Q: What does rVV10 give for 1T-NbS$_{2}$ (at a pressure of 2 GPa)?
A: The electronic density of states near the Fermi level (within about 0.2 eV) is 0.622 states/eV per atom and the average Fermi velocity is 4.318 10⁵ m/s.

Task: estimate the BEEF-vdW result for CsIF2 (P63/mmc).
Answer: computed bandgap energy 2.39 eV

Task: estimate the PBEsol result for AlCr$_{5}$Ti$_{6}$ (Immm).
Answer: E$_{form}$ 0.00 eV/atom

Q: What does r2SCAN give for CuSr$_{2}$O$_{2}$Cl$_{2}$ (I4/mmm) (uniaxial [110] strain of +3%)?
A: The average transverse strain is -0.829 %.

Task: estimate the r2SCAN+rVV10 result for Ta$_{2}$PtS$_{2}$Se$_{4}$ (P3m1).
Answer: electronic density of states near the Fermi level (within about 0.2 eV) 0.690 states/eV per atom

Q: What does r2SCAN give for WSe$_{2}$ (P$\bar{6}$m2) (at a pressure of 8 GPa)?
A: The computed minimum direct band gap is 1.936 eV.
Experiment gives WSe2 (P63/mmc) a smallest direct gap of 1.69 eV (as the energy of the A exciton, extrapolated to 0 K, by reflectance contrast spectroscopy, on a flake 20 nm thick).

Task: estimate the PBEsol result for HgZnSe$_{2}$ (P$\bar{4}$m2).
Answer: G$_{VRH}$ 19.45 GPa, Young's modulus E in the Hill approximation 52.45 GPa, elastic tensor component C$_{11}$ 87.21 GPa, elastic tensor component C$_{12}$ 33.89 GPa, elastic tensor component C$_{13}$ 50.25 GPa and elastic tensor component C$_{33}$ 75.20 GPa

Task: estimate the r2SCAN result for LuLaSb$_{2}$ (P4/mmm).
Answer: V/N 31.9 Å³/atom

Q: What does PBEsol give for InAl2N2Sb (Cm)?
A: The electronic density of states near the Fermi level (within about 0.2 eV) is 0.191 states/eV per atom.

Q: What does PET-MAD-S 1.6 (machine-learned potential) give for Ba$_{3}$Ge$_{4}$ (Cmmm) (-1% biaxial strain parallel to (001))?
A: The V/N is 31.0 Å³/atom.
In the lab, unstrained Ba3Ge4 (Cmmm) shows a volume of 31.12 Å³/atom (diffraction).

Q: What does PBEsol give for NaBaAs (P-62m)?
A: The θ$_{D}$ from the mean sound velocity is 240.3 K.

Q: What does PET-MAD-S 1.6 (machine-learned potential) give for BiAsTe (Pnma)?
A: The bulk elastic modulus is 22 GPa.

Task: estimate the PBEsol+U result for Cu$_{4}$AuY (F$\bar{4}$3m).
Answer: electronic density of states near the Fermi level (within about 0.2 eV) 0.549 states/eV per atom

Task: estimate the LDA result for Sn$_{2}$Ta (P6$_{4}$22) (remark: doubtful: it includes the strain energy of another functional's geometry).
Answer: energy relative to the Fddd phase 100.0 meV per atom

Q: What does PET-MAD-S 1.6 (machine-learned potential) give for In$_{7}$As$_{3}$Sb$_{4}$ (R3)?
A: The elastic tensor component C$_{44}$ is 19.03 GPa, the Poisson's ratio (Voigt–Reuss–Hill average) is 0.304, the empirically estimated Vickers hardness is 3.287 GPa, the aggregate compressional wave velocity V$_{P}$ is 3.705 km/s, the polycrystalline transverse sound velocity is 1.968 km/s and the θ$_{D}$ from the mean sound velocity is 206.3 K.

Task: estimate the PBEsol result for Ca2MnSe3 (Cmcm) (no spin).
Answer: energy relative to the FM-initialized state 1231 meV per Mn atom